DFT results

SevenNet-0 (machine-learned potential) predicts that FeB-type HfSi (+1% uniaxial strain along [100]) has a cell volume per atom of 17 Å³/atom. Measurements on unstrained HfSi (Pnma) find a volume of 16.97 Å³/atom (diffraction). r2SCAN predicts that Ge2Sc2S2Te3 (space group Cm) has a calculated Eg^dir of 0.894 eV. PBE+D3(BJ) predicts that trigonal TiAsCl (space group P3m1) (+0.5% biaxial strain in the (0001) plane) has a min. optical phonon freq. at Γ (imag. as negative) of 139.9 cm⁻¹. r2SCAN predicts that AuCoAs (space group P-62m) (remark: doubtful: the run may have ended in a false, metastable or unconverged electronic or spin state) has a net spin moment of 0.5 μB per atom.